Simulation summary

1. HfPtS2Se2 in Cm, No. 8, cell parameters taken from TiPtS2Se2: HSE03 theoretical direct band gap 1.340 eV
2. KCaSb in P4/nmm, No. 129: HSE06 theoretical direct band gap 2.323 eV
3. Ba4AsCl5 in Immm, No. 71: HSE06 theoretical direct band gap 2.288 eV
4. Al4PAs2Sb in I-42m, No. 121, under uniaxial strain of +1% in the [100] direction: PBEsol theoretical direct band gap 1.041 eV
5. Na2ZnSiS2Se2 in Fmm2, No. 42, +2.4% (010) biaxial strain, out-of-plane dimension fixed: GLLB-SC theoretical direct band gap 3.007 eV
6. BP in R-3m, No. 166: HSE03 theoretical direct band gap 3.131 eV [measured: BP (F-43m): smallest direct gap 4.25 eV (film, photo- and electroreflectance)]
7. Zr2PtS6 in P-3m1, No. 164, under uniaxial strain of +1% in the [1-100] direction: HSE06+D3 theoretical direct band gap 1.992 eV, ΔE vs. the undeformed cell 0.948 meV atom⁻¹, uniaxial stress (tension positive) 1.485 GPa
8. Rb2SiP2 in Ibam, No. 72, cell parameters taken from K2SiP2: HSE06 theoretical direct band gap 2.658 eV
9. Ba2GeO4 in Fddd: HSE06 theoretical direct band gap 5.336 eV, directionally averaged hole effective mass (harmonic mean) 2.065 m0, shear modulus (VRH average) 20.32 GPa, Young's modulus (Voigt–Reuss–Hill average) 55.71 GPa, Poisson's ratio (Voigt–Reuss–Hill average) 0.371, polycrystalline longitudinal sound velocity 4.330 km s⁻¹
10. NaIn2Br3 in Immm, No. 71: HSE06 theoretical direct band gap 2.370 eV
11. BaAl2O4 in P6322, +1.5% uniaxial strain along [1-100], other dimensions held: HSE06 theoretical direct band gap 5.683 eV, ΔE vs. the undeformed cell 1.509 meV atom⁻¹, uniaxial stress (tension positive) 2.139 GPa [measured: unstrained BaAl2O4 (P63): band gap 5.8 eV (approximate)]
12. Al2PAs in P3m1, No. 156, (0001)-plane biaxial strain: -2.4%: LDA+SOC theoretical direct band gap 2.105 eV